{"formula": "tetragonal BaO2", "case": "+1% equibiaxial strain in (110)", "xc": "PBE", "remark": "without LO-TO splitting", "maximum zone-center phonon frequency (no LO-TO splitting) [cm-1]": 874, "experiment": "unstrained BaO2 (I4/mmm): highest zone-centre phonon = 843 cm⁻¹ (powder, Raman)"}
{"formula": "CoAg", "sg": "R-3m", "case": "spins ferromagnetic", "xc": "RPBE", "net magnetization [μB/atom]": 0.89}
{"formula": "magnesium zinc cadmium telluride (Mg3Zn2CdTe6)", "sg": "P31m", "xc": "PBEsol", "remark": "without LO-TO splitting", "maximum zone-center phonon frequency (no LO-TO splitting) [cm-1]": 257}
{"formula": "SnGeO4", "case": "sheet", "xc": "MACE-MPA-0 (machine-learned potential)", "formation energy from the elements [eV/atom]": -1.62}